DFT results

GGA-PBEsol run on zinc-blende cadmium(II) sulfide, +2.4% (001) biaxial strain finished: atomic volume = 25.1 Å3/atom [expt.: unstrained CdS (F-43m): volume = 24.81 Å³/atom (diffraction)]
r²SCAN run on C15 Pd2Sr finished: atomic volume = 20.2 Å3/atom [expt.: volume = 19.77 Å³/atom (diffraction)]
PET-OMAD-S (machine-learned potential) run on cubic chromium metal (Cr) [Im-3m, cubic] finished: atomic volume = 11.1 Å3/atom [expt.: volume = 11.99 Å³/atom (diffraction)]
PBE+D3(BJ) run on InAlP2 [P-4m2], +0.8% biaxial strain in the (100) plane finished: atomic volume = 23.2 Å3/atom